Calculated properties

compound  space group  case  functional  remark  result  expt.
Co2NbOsO7  Cc  -  PBE+U  -  unit-cell edge length a 10.46 Å; length of lattice vector b 10.59 Å; lattice constant c 7.128 Å; β (conventional cell) 132.9 deg  -
cubic perovskite lanthanum aluminium oxide  -  -  DFT (PBEsol)  -  unit-cell edge length a 3.771 Å; ρ_calc 6.622 g/cc; average nearest-neighbor distance 2.042 Å; minimum Al–neighbor distance d_min 1.886 Å  a = 3.816 Å (diffraction); LaAlO3 (perovskite, R-3c): density 6.532 g/cm³ (from unit-cell volume)
rhombohedral Ce2CdHgO6  R32  +1.2% biaxial strain in the (11-20) plane  DFT (PBEsol)  -  unit-cell edge length a 5.867 Å; lattice constant c 15.54 Å; ρ_calc 7.509 g/cc; average nearest-neighbor distance 2.179 Å; shortest O–neighbor distance in the first coordination shell 2.144 Å; largest O–ligand distance in the first coordination shell 2.268 Å  -
trigonal In4Ga4S3Se5  P3m1  -  PBE+D3(BJ)  -  unit-cell edge length a 3.831 Å; lattice constant c 32.34 Å; ρ_calc 4.967 g/cc; average nearest-neighbor distance 2.525 Å  -
WMoTe4  -  nanosheet, -1% uniaxial strain along a shortest lattice vector  DFT (PBEsol)  -  unit-cell edge length a 3.388 Å; length of lattice vector b 6.286 Å; average nearest-neighbor distance 2.722 Å; vertical height h between the lowest and highest atoms 4.143 Å; shortest W–neighbor distance in the first coordination shell 2.684 Å; largest W–ligand distance in the first coordination shell 2.835 Å  -
orthorhombic Sr2Mn2O5  Pbam  -  DFT (PBEsol)  not the ground state  unit-cell edge length a 5.486 Å; length of lattice vector b 10.80 Å; lattice constant c 3.775 Å; ρ_calc 5.421 g/cc; average nearest-neighbor distance 2.053 Å; minimum Mn–neighbor distance d_min 1.890 Å  a = 5.523, b = 10.761, c = 3.811 Å (diffraction, on the paper's own axes)
LiCuCl2  R-3m  at 6 GPa  r2SCAN meta-GGA  -  unit-cell edge length a 3.510 Å; lattice constant c 16.91 Å; ρ_calc 3.904 g/cc; average nearest-neighbor distance 2.465 Å; shortest Cl–neighbor distance in the first coordination shell 2.461 Å; largest Cl–ligand distance in the first coordination shell 2.475 Å  -
orthorhombic HfZrTi2O8  C222  +1.5% biaxial strain in the (001) plane  DFT (PBEsol)  -  unit-cell edge length a 5.573 Å; length of lattice vector b 10.24 Å; lattice constant c 5.393 Å; ρ_calc 5.326 g/cc; average nearest-neighbor distance 1.987 Å; shortest Ti–neighbor distance in the first coordination shell 1.978 Å  -
Cd2SbBr  P3m1  at 2 GPa  PBE+D3(BJ)  -  unit-cell edge length a 4.759 Å; lattice constant c 17.48 Å; ρ_calc 6.198 g/cc; average nearest-neighbor distance 2.805 Å; shortest Br–neighbor distance in the first coordination shell 2.751 Å; largest Br–ligand distance in the first coordination shell 3.013 Å  -
orthorhombic MoRu  Amm2  -  DFT (PBEsol)  -  unit-cell edge length a 4.373 Å; length of lattice vector b 2.678 Å; lattice constant c 24.58 Å; ρ_calc 11.37 g/cc; average nearest-neighbor distance 2.667 Å; minimum Ru–neighbor distance d_min 2.646 Å  -
fluorite-type strontium difluoride  -  -  DFT (PBEsol)  -  unit-cell edge length a 5.767 Å; ρ_calc 4.349 g/cc; average nearest-neighbor distance 2.497 Å  a = 5.8 Å (fluorite type), density 4.24 g/cm³ (theoretical full density)
hexagonal TiCo6Ge6  P6/mmm  -  DFT (PBE)  -  unit-cell edge length a 5.033 Å; lattice constant c 7.701 Å  -
trigonal W4S3Se5  P3m1  -  r²SCAN+D3(BJ)  -  unit-cell edge length a 3.248 Å; lattice constant c 25.66 Å; ρ_calc 8.688 g/cc; average nearest-neighbor distance 2.479 Å; shortest W–neighbor distance in the first coordination shell 2.415 Å; largest W–ligand distance in the first coordination shell 2.527 Å  -
elpasolite cesium lithium lanthanum chloride  -  at 2 GPa  DFT (PBE)  -  unit-cell edge length a 10.54 Å; ρ_calc 3.545 g/cc; average nearest-neighbor distance 2.786 Å; shortest La–neighbor distance in the first coordination shell 2.746 Å; largest La–ligand distance in the first coordination shell 2.746 Å; volume change -8.338 %  Cs2LiLaCl6 (elpasolite (cubic K2NaAlF6 type), Fm-3m) at ambient pressure: a = 10.724 Å (powder X-ray diffraction); Cs2LiLaCl6 (elpasolite, Fm-3m): density 3.3 g/cm³ (single crystal, Ce-doped)
orthorhombic Ca5Mg4Co2  Pbam  -  DFT (PBE)  -  unit-cell edge length a 8.420 Å; length of lattice vector b 18.30 Å; lattice constant c 3.793 Å  -
monoclinic Si2GeO6  C2  +3% biaxial strain in the (001) plane  DFT (PBE)  -  unit-cell edge length a 9.067 Å; length of lattice vector b 5.148 Å; lattice constant c 5.508 Å; ρ_calc 2.904 g/cc; average nearest-neighbor distance 1.647 Å; shortest Si–neighbor distance in the first coordination shell 1.629 Å  -
orthorhombic RbOH (rubidium hydroxide)  Cmcm  -  DFT (PBE)  -  unit-cell edge length a 4.219 Å; lattice constant c 4.218 Å; ρ_calc 3.070 g/cc; average nearest-neighbor distance 1.574 Å; shortest Rb–neighbor distance in the first coordination shell 2.773 Å  density 3.203 g/cm³ (B33)
Ga4PAs2Sb  Pm  -0.5% biaxial strain in the (100) plane  DFT (PBEsol)  -  unit-cell edge length a 7.021 Å; length of lattice vector b 4.023 Å; lattice constant c 6.981 Å; ρ_calc 5.190 g/cc; average nearest-neighbor distance 2.428 Å; shortest P–neighbor distance in the first coordination shell 2.356 Å  -
ZrTi3Si3Ge  Pm  -  r2SCAN meta-GGA  -  unit-cell edge length a 5.113 Å; length of lattice vector b 3.699 Å; lattice constant c 6.697 Å; ρ_calc 5.135 g/cc; average nearest-neighbor distance 2.531 Å; β (conventional cell) 90.64 deg  -
AgCuO4  Amm2  -  DFT (PBEsol)  -  unit-cell edge length a 4.293 Å; length of lattice vector b 2.941 Å; lattice constant c 9.926 Å; ρ_calc 6.238 g/cc; average nearest-neighbor distance 1.958 Å  -
orthorhombic GeSi15  Amm2  -  DFT (PBEsol)  -  unit-cell edge length a 3.861 Å; length of lattice vector b 7.722 Å; lattice constant c 21.77 Å; ρ_calc 2.527 g/cc; average nearest-neighbor distance 2.357 Å; shortest Si–neighbor distance in the first coordination shell 2.351 Å  -
cubic TaNbCo4  F-43m  -  DFT (PBE)  -  unit-cell edge length a 6.720 Å; ρ_calc 11.16 g/cc; average nearest-neighbor distance 2.510 Å  -
rhombohedral Bi2FeAlO6  R3  +2% biaxial strain in the (0001) plane  r2SCAN meta-GGA  not the ground state  unit-cell edge length a 5.592 Å; lattice constant c 13.52 Å; ρ_calc 8.120 g/cc; average nearest-neighbor distance 1.998 Å; shortest Al–neighbor distance in the first coordination shell 1.894 Å; largest Al–ligand distance in the first coordination shell 2.005 Å  -
rhombohedral Hf5Al2C3  R-3m  +1% biaxial strain in the (0001) plane  DFT (PBE)  -  unit-cell edge length a 3.320 Å; lattice constant c 50.85 Å; ρ_calc 10.08 g/cc; average nearest-neighbor distance 2.423 Å; shortest Al–neighbor distance in the first coordination shell 3.017 Å; largest Al–ligand distance in the first coordination shell 3.320 Å  -